Calculated properties

compound & symmetry & case & functional & remark & result & experimental value \\
\hline
Ti3S2Se4 & P3m1 & -1% biaxial strain in the (0001) plane & BEEF-vdW & - & calculated band gap 0.00 eV & - \\
tetragonal Mg$_4$La$_2$AlInO$_2$ & I4/mmm, No. 139 & - & PBEsol & - & calculated band gap 0.00 eV & - \\
tetragonal TiCd$_2$Sn & P4/mmm, No. 123 & - & PET-OMAD-S (machine-learned potential) & - & ΔH$_f$ -0.13 eV per atom & - \\
β-silicon nitride & - & applied [0001]–[1-100] shear of +3.38% & PBEsol & - & static dielectric constant 8.3 & unstrained Si3N4 (P63/m): static permittivity 7.9 (ceramic, hot-pressed, at 10 GHz) \\
Ca2Co2Ge2C & C2/m & - & HSE06 & - & atomic volume 16.4 Å³/atom & - \\
tetragonal ZrTi$_2$B$_2$ & I4/mmm, No. 139 & - & SevenNet-0 (machine-learned potential) & - & arithmetic mean of the Voigt and Reuss shear moduli 68.30 GPa; polycrystalline Young's modulus (Hill) 175.0 GPa; C11 174.8 GPa; C12 105.2 GPa; C13 89.56 GPa; C33 308.5 GPa & - \\
Ag2BeS4Ti & No. 121 & - & r2SCAN+rVV10 & - & atomic volume 20.0 Å³/atom & - \\
ZrHfGe2Sb2 & P4mm & on the lattice of ZrNbGe2Sb2 & r²SCAN & - & DOS within ~0.2 eV of E$_F$ 0.307 states/eV per atom; direction-averaged ω$_p$ 4.588 eV; basal-plane Drude plasma energy ħω_p 5.337 eV; directionally averaged resistivity–mean free path product 18.17 10⁻¹⁶ Ω m²; basal-plane ρλ 13.50 10⁻¹⁶ Ω m² & - \\
cubic MgTiCuZn & F-43m, No. 216 & under 20 GPa pressure & PET-OMat-S (machine-learned potential) & - & lowest zone-center optical phonon frequency (negative if imaginary) 167.9 cm⁻¹ & - \\
rock-salt zinc telluride & Fm-3m, No. 225 & - & OFR2 & - & atomic volume 22.7 Å³/atom & ZnTe (F-43m): volume 28.22 Å³/atom (diffraction) \\
cubic ScCu$_4$Zn & F-43m, No. 216 & - & HSE06 & without LO-TO splitting & highest Γ-point phonon frequency 318 cm⁻¹ & - \\
tetragonal LiSr$_2$CuO$_4$ & P4/mmm, No. 123 & - & MS-PBEl & - & atomic volume 13.6 Å³/atom & - \\
orthorhombic BaCaGa$_4$O$_8$ & Imm2, No. 44 & under 10 GPa pressure & r²SCAN & without LO-TO splitting & highest Γ-point phonon frequency 822 cm⁻¹ & - \\
Rb2Pt3Se4 & Fmmm & - & LDA & - & atomic volume 25.3 Å³/atom & - \\
orthorhombic La$_2$Zn$_2$Sn & Immm, No. 71 & - & r²SCAN & - & electron-phonon interaction constant lambda 1.395; electron MFP at 300 K 1.785 nm & - \\
rhombohedral CdZn$_4$Se$_4$Te & R3m, No. 160 & - & r²SCAN & doubtful: the gap is so narrow that the bands may be inverted & CBM effective mass 0.09 mₑ & - \\
monoclinic AgInZrSe$_3$ & P2$_1$/m, No. 11 & - & r²SCAN & - & atomic volume 25.6 Å³/atom & - \\
tetragonal magnesium selenate & I-4, No. 82 & +0.75% biaxial strain parallel to (001) & r²SCAN & - & out-of-plane strain normal to (001) -0.855 % & - \\
rhombohedral mercury(II) cyanamide & R-3m, No. 166 & - & PBEsol & - & atomic volume 13.9 Å³/atom & HgCN2 (P21/c): volume 15.25 Å³/atom (diffraction) \\
orthorhombic Ta$_2$PtPd & Cmmm, No. 65 & +1.5% biaxial strain in (001), no Poisson relaxation & PET-OMat-S (machine-learned potential) & without LO-TO splitting & highest Γ-point phonon frequency 175 cm⁻¹ & - \\
orthorhombic Mg$_3$Hf$_2$TiIr$_3$Ga$_3$ & Imm2, No. 44 & +3.6% biaxial strain in (001), no Poisson relaxation & PBEsol & without LO-TO splitting & highest Γ-point phonon frequency 329 cm⁻¹ & - \\
tetragonal MnFeAgAl$_3$ & I4/mmm, No. 139 & - & PBEsol & - & calculated density 6.252 g/cm³; mean nearest-neighbor separation 2.538 Å; lattice parameter a 4.024 Å; cell parameter along the c axis 19.66 Å; mean bond length at the Fe site for 8-fold coordination 2.490 Å; mean bond length at the Mn site for 8-fold coordination 2.490 Å & - \\
cubic TaMoW$_2$ & Fm-3m, No. 225 & - & HISS & - & ν (Hill average) 0.326; longitudinal sound velocity v$_l$ (polycrystalline) 5.235 km/s; transverse sound velocity v$_t$ of the polycrystalline aggregate 2.660 km/s; Debye temperature derived from elastic moduli 351.7 K & - \\
BiNbO4 & C2/c & +1% biaxial strain in the (001) plane & LC-ωPBE & - & atomic volume 13.0 Å³/atom & unstrained BiNbO4 (P-1): volume 13.55 Å³/atom (diffraction) \\